Simulation summary

## Co₄GeV (Pmc2₁)
DFT-PBEsol results
remark: doubtful: the cells may differ in a second way, such as a distortion that only some of them made, so their differences needn't come from the stated change
net magnetization: 0.20 Bohr magnetons per atom

## Mo6AlSi (P4/mmm)
MS0 results
calculated energy band gap: 0.00 eV

## AgIrNi₄ (P3m1)
DFT-HSE06 results
density of states within about 0.2 eV of the Fermi energy: 0.297 states/eV per atom
degree of spin polarisation around EF: -9.76 %
largest single-site spin moment (m_max): 1.215 Bohr magnetons

## Ba4AsTe2I (I4/mmm), on the lattice of Ba4SbTe2I
DFT-HSE06 results
calculated energy band gap: 1.47 eV

## Ta3B2 (P4/mbm), -4.5% biaxial strain in the (110) plane
SG4 results
density of states within about 0.2 eV of the Fermi energy: 0.277 states/eV per atom
energy difference ΔE with respect to the unstrained lattice: 97.57 meV per atom
average in-plane stress (σxx + σyy)/2 (tensile > 0): -29.80 GPa

## HfZr2NbS8 (C222)
DFT-PBEsol results
density of states within about 0.4 eV of the Fermi energy: 0.374 states/eV per atom

## Ag₃Cd₃Mg₂ (P6̄m2)
DFT (LDA) results
remark: doubtful: it includes the strain energy of another functional's geometry
formation energy per atom: -0.15 eV/atom

## rock-salt SnTe (Fm-3m), -2.4% uniaxial strain along [001]
PET-MAD-S 1.6 (machine-learned potential) results
volume per atom: 31.9 Å³ per atom
experiment: unstrained SnTe (Fm-3m): volume 31.55 Å³/atom (diffraction)